First-principles data

According to r2SCAN+rVV10, δ-GaSe [P63mc] has a volume per atom of 24.6 Å³/atom. Measurements on it find a volume of 24.41 Å³/atom (diffraction).

At the DFT-PBE level, MgCdSn2O6 [#146] ((0001)-plane biaxial strain: -2%) shows a strain perpendicular to the (0001) plane of 1.704 %.

At the revPBE level, Cs2NaSbCl6 [#123] (P4/mmm atomic arrangement with 33% mixed pairs) (remark: doubtful: it includes the strain energy of another functional's geometry) shows a total energy with respect to the Fm-3m-ordered phase of 55.37 meV atom⁻¹.

At the BLYP+D3 level, InAl2Bi3 [#156] shows a lowest zone-centre optic mode frequency (negative when imaginary) of 26.01 cm-1.

According to DFT-PBE, Heusler Ni2CuSn ([111] axis strained uniaxially by +1.2%) has a length of lattice vector a of 6.005 Å, a mass density of 9.194 g/cm^3, a mean nearest-neighbor separation of 2.590 Å, a smallest first-neighbour distance of copper of 2.588 Å, a maximum distance from Cu to its first-shell neighbors of 2.636 Å and an average strain perpendicular to the loading direction of -0.312 %. Experiment gives unstrained Ni2CuSn (Fm-3m) a = 5.932 Å (diffraction).

At the PBE+D3(BJ) level, Zn2Cd2Se3Te [Pmm2] (remark: doubtful: it includes the strain energy of another functional's geometry) shows a ΔEf of -0.51 eV/atom.

According to DFT-PBEsol, an isolated sheet of Sn2GeMgO4 has a direction-averaged hole mass mh (harmonic mean) of 4.326 mₑ.

At the hybrid DFT (HSE06) level, O2-type LCO ((0001)-plane biaxial strain: -1.5%) shows a calculated energy gap of 4.26 eV.

According to GFN1-xTB (tight binding), Ga5PAs3Sb [#8] has a G_VRH of 29.66 GPa, an aggregate Young's modulus Y (VRH) of 76.10 GPa, an isotropic Poisson ratio (VRH) of 0.283, a HV (empirical estimate) of 4.478 GPa, a speed of sound (longitudinal, polycrystalline) of 4.471 km/s and a transverse sound velocity vt of the polycrystalline aggregate of 2.459 km/s.

At the hybrid DFT (HSE06) level, an isolated sheet of BaPbSn2F8 (+1.5% in-plane biaxial strain) shows a calculated energy gap of 5.41 eV.

At the WC level, Bi2TiAlO6 [#123] shows an electronic density of states near the Fermi level (within about 0.2 eV) of 0.283 states/eV per atom.

According to SevenNet-0 (machine-learned potential), cadmium tetraphosphide [#14] ([001] axis strained uniaxially by +2.25%) has a strain energy of 1.042 meV atom⁻¹ and an applied uniaxial stress (σ > 0 for tension) of 0.731 GPa.

At the PET-OMat-S (machine-learned potential) level, CaCu2Si2 [#139] (at a pressure of 8 GPa) shows a volume per atom of 15.1 Å³/atom. In the lab, CaCu2Si2 (I4/mmm) at ambient pressure shows a volume of 16.32 Å³/atom (diffraction).

According to DFT-PBEsol, ordered W0.5Mo0.5Al5 [#149] has a length of lattice vector a of 4.874 Å, a unit cell dimension c of 8.822 Å, a mass density of 5.028 g/cm^3 and a mean nearest-neighbor separation of 2.734 Å.

According to SevenNet-0 (machine-learned potential), In2GaAlN4 [#40] has a volume per atom of 13.5 Å³/atom.

At the DFT-PBE level, Nb3MoRu5Co3 [#25] ([001] axis strained uniaxially by +2%) shows a volume per atom of 14.2 Å³/atom.

At the rev-vdW-DF2 level, Pb2OS [#115] shows a length of lattice vector a of 4.700 Å, a unit cell dimension c of 4.117 Å, a mass density of 8.445 g/cm^3 and a mean nearest-neighbor separation of 2.651 Å.

At the MACE-MPA-0 (machine-learned potential) level, silver bismuthate [#148] shows a ΔEf of -0.75 eV/atom.

At the DFT-PBEsol level, InAlPAs [#25] (+1.8% shear deformation between [100] and [010]) shows a conduction-band effective mass of 0.10 mₑ.

At the HSE06@PBE level, ordered GaP0.75As0.25 [#8] shows a calculated direct band gap of 1.954 eV.

According to DFT-PBEsol, IrCoSi2 [#4] ([100] axis strained uniaxially by -2%) has a volume per atom of 11.9 Å³/atom.

At the PET-OMat-S (machine-learned potential) level, D022 TaAl3 [I4/mmm] (+1% uniaxial strain along [001]) shows a volume per atom of 16.1 Å³/atom. As measured, unstrained TaAl3 (I4/mmm) has a volume of 15.75 Å³/atom (293 K, diffraction).

At the DFT-PBEsol level, SnGe2Si3N8 [#6] shows a bulk modulus B0 of 154 GPa.

According to DFT-PBEsol, In2Ga5AlN8 [#8] ((100)-plane biaxial strain: +1.5%) has a calculated energy gap of 1.13 eV.

According to DFT (LDA), Sr2ScNbO6 [#38] has a volume per atom of 12.9 Å³/atom.

According to rigid-ion Morse (force field), tetragonal perovskite BTO ((001)-plane biaxial strain: +1.5%) (remark: doubtful) has a volume per atom of 13.0 Å³/atom. In the lab, unstrained BaTiO3 (P4mm) shows a volume of 12.86 Å³/atom (diffraction).

At the PW91 level, Heusler TiFe2Sn [#225] ((001) biaxial strain, ε∥ = -1.5%, ε⊥ = 0) (remark: doubtful) shows an electronic density of states near the Fermi level (within about 0.2 eV) of 0.108 states/eV per atom.

According to DFT (r2SCAN), YSi2NbO8 [#119] has a direction-averaged hole mass mh (harmonic mean) of 2.491 mₑ.

At the DFT (LDA) level, Ni3Sb2PBr [C2] (+2.25% uniaxial strain along [100], other dimensions held) shows an electronic density of states near the Fermi level (within about 0.4 eV) of 0.527 states/eV per atom.

According to SCAN, body-centered tetragonal gallium has an electronic density of states near the Fermi level (within about 0.2 eV) of 0.345 states/eV per atom and a mean Fermi velocity ⟨vF⟩ of 17.35 10⁵ m/s.

According to PBE+D3, 2H-copper indium oxide [#194] ((0001) biaxial strain, ε∥ = -3%, ε⊥ = 0) has a strain energy of 20.49 meV atom⁻¹ and an average of the two in-plane principal stresses (tension taken as positive) of -7.968 GPa.

At the DFT-PBE level, BaGa2H2 [P-3m1] shows a ΔEf of -0.42 eV/atom.